First-principles data

IrCo2 (space group C2/c), -0.75% biaxial strain in the (001) plane by MACE-MPA-0 (machine-learned potential) → atomic volume 12.1 Å³ per atom
2H-copper indium oxide (space group P6_3/mmc) by WC → atomic volume 13.9 Å³ per atom [expt.: CuInO2 (R-3m): volume = 13.60 Å³/atom (diffraction)]
triclinic HfO8Ti2Zr (space group P-1), biaxially strained by -1% in the (001) plane by PBE → atomic volume 11.6 Å³ per atom
tetragonal Fe2Si2Zr (space group I4/mmm) by PBEsol → atomic volume 13.4 Å³ per atom